DFT-PBE gives the (11-20) surface plane of HfZrN₂ [#187] (7.9 Å film) an average DOS within approximately ±0.2 eV of the Fermi level of 0.533 states/eV per atom.
DFT-PBE gives the (100) surface of Nb2AsP [Imm2] (6.7 Å film) an average DOS within approximately ±0.2 eV of the Fermi level of 0.652 states/eV per atom.
Measurements on NiFe (alloy, Fm-3m) find an ordered moment of 2.6 μB (for Fe, neutron diffuse scattering). DFT-PBEsol predicts that NiFe [#123] has an average DOS within approximately ±0.2 eV of the Fermi level of 1.129 states/eV per atom, a degree of spin polarisation around EF of -45.34 % and a highest spin magnetic moment among all atomic sites of 2.335 μ_B.
DFT-PBEsol predicts that the (110) surface of WMoSi4 [C2/m] (8.9 Å film) has an average DOS within approximately ±0.2 eV of the Fermi level of 0.468 states/eV per atom.
DFT (LDA) predicts that TaMoSe4 [Cm] has an average DOS within approximately ±0.2 eV of the Fermi level of 0.539 states/eV per atom.
DFT-PBEsol gives the (100) surface plane of TiNbO₄ [#65] (13.2 Å film) an average DOS within approximately ±0.2 eV of the Fermi level of 0.475 states/eV per atom.
DFT (LDA) gives the (0001) surface plane of CoNi₃ [#194] (4.0 Å film) an average DOS within approximately ±0.2 eV of the Fermi level of 1.570 states/eV per atom, a degree of spin polarisation around EF of -77.64 % and a highest spin magnetic moment among all atomic sites of 1.763 μ_B.
DFT-PBEsol predicts that a (111)-oriented film of Cu (about 10 Å thick) has an average DOS within approximately ±0.2 eV of the Fermi level of 0.317 states/eV per atom.
DFT-PBE predicts that the (110) surface plane of fluorite-type CoSi₂ (7.6 Å film) has an average DOS within approximately ±0.2 eV of the Fermi level of 0.691 states/eV per atom.
DFT-PBEsol gives the (110) surface plane of Heusler LuAu₂In (4.9 Å film) an average DOS within approximately ±0.2 eV of the Fermi level of 0.587 states/eV per atom.
DFT-PBEsol predicts that the (100) surface plane of Ru₂GeSi [#31] (8.9 Å film) has an average DOS within approximately ±0.2 eV of the Fermi level of 0.825 states/eV per atom.
optB86b-vdW predicts that the (010) surface plane of Fe₃Ni [#65] (3.9 Å film) has an average DOS within approximately ±0.2 eV of the Fermi level of 1.219 states/eV per atom, a degree of spin polarisation around EF of -63.59 % and a highest spin magnetic moment among all atomic sites of 2.717 μ_B.
PW91 gives the (110) surface plane of CuAu-type MgIn (6.9 Å film) an average DOS within approximately ±0.2 eV of the Fermi level of 0.609 states/eV per atom.
DFT (LDA) gives a 2D sheet of CdI2-type FeBr₂ (4 layers) an average DOS within approximately ±0.2 eV of the Fermi level of 1.266 states/eV per atom, a degree of spin polarisation around EF of -100 % and a highest spin magnetic moment among all atomic sites of 3.328 μ_B.
DFT-r2SCAN predicts that the (010) surface plane of RuGeO₄ [#65] (6.3 Å film) has an average DOS within approximately ±0.2 eV of the Fermi level of 0.541 states/eV per atom.
DFT-r2SCAN gives the (010) surface plane of V₂TaMoC₄ [#12] (7.5 Å film) an average DOS within approximately ±0.2 eV of the Fermi level of 0.566 states/eV per atom.
DFT-PBE predicts that Ni₂ZnGa [#123] has an average DOS within approximately ±0.2 eV of the Fermi level of 0.524 states/eV per atom and an average band velocity magnitude at EF of 5.332 10⁵ m/s.
DFT-PBEsol predicts that the (110) surface plane of L10 AuCu (10.1 Å film) has an average DOS within approximately ±0.2 eV of the Fermi level of 0.304 states/eV per atom.
PBE+D3 predicts that the (11-20) surface of TlAuP2 [R3m] (8.1 Å film) has an average DOS within approximately ±0.2 eV of the Fermi level of 0.542 states/eV per atom.
DFT-PBEsol predicts that CaAu2Cd [Fm-3m] has an average DOS within approximately ±0.2 eV of the Fermi level of 0.378 states/eV per atom and an average band velocity magnitude at EF of 9.422 10⁵ m/s.
DFT-PBE predicts that the (001) surface plane of Co₂AlBi [#4] (10.0 Å film) has an average DOS within approximately ±0.2 eV of the Fermi level of 1.713 states/eV per atom.
LDA+SOC gives the (010) surface plane of Ru₂Pt [#71] (5.7 Å film) an average DOS within approximately ±0.2 eV of the Fermi level of 1.452 states/eV per atom.
DFT-PBEsol gives the (110) surface of NbW6 [C2/m] (4.4 Å film) an average DOS within approximately ±0.2 eV of the Fermi level of 1.065 states/eV per atom.
DFT-PBEsol predicts that the (100) surface plane of FeCoNi [#107] (6.1 Å film) has an average DOS within approximately ±0.2 eV of the Fermi level of 1.020 states/eV per atom, a degree of spin polarisation around EF of -66.91 % and a highest spin magnetic moment among all atomic sites of 2.855 μ_B.
DFT-PBE predicts that the (100) surface of AgCoAl [I4mm] (4.3 Å film) has an average DOS within approximately ±0.2 eV of the Fermi level of 1.452 states/eV per atom.
DFT-PBEsol gives FeB-type TiSi [#62] an average DOS within approximately ±0.2 eV of the Fermi level of 0.316 states/eV per atom.
DFT (LDA) predicts that the (010) surface of HfNiGeSi [P21/m] (3.7 Å film) has an average DOS within approximately ±0.2 eV of the Fermi level of 0.777 states/eV per atom.
DFT-PBEsol gives the (001) surface plane of FeSb₂ [#58] (6.2 Å film) (remark: doubtful) an average DOS within approximately ±0.2 eV of the Fermi level of 0.911 states/eV per atom.
DFT-PBE predicts that the (11-20) surface plane of TiMoNH [#160] (7.4 Å film) has an average DOS within approximately ±0.2 eV of the Fermi level of 0.595 states/eV per atom.
rev-vdW-DF2 gives the (100) surface of WCrSi4 [C2/m] (15.3 Å film) (remark: doubtful) an average DOS within approximately ±0.2 eV of the Fermi level of 0.422 states/eV per atom.
DFT-r2SCAN predicts that the (100) surface plane of TaWN₂ [#44] (7.3 Å film) has an average DOS within approximately ±0.2 eV of the Fermi level of 0.408 states/eV per atom.
DFT-PBE predicts that TiCuAl₂ [#31] has an average DOS within approximately ±0.2 eV of the Fermi level of 0.533 states/eV per atom.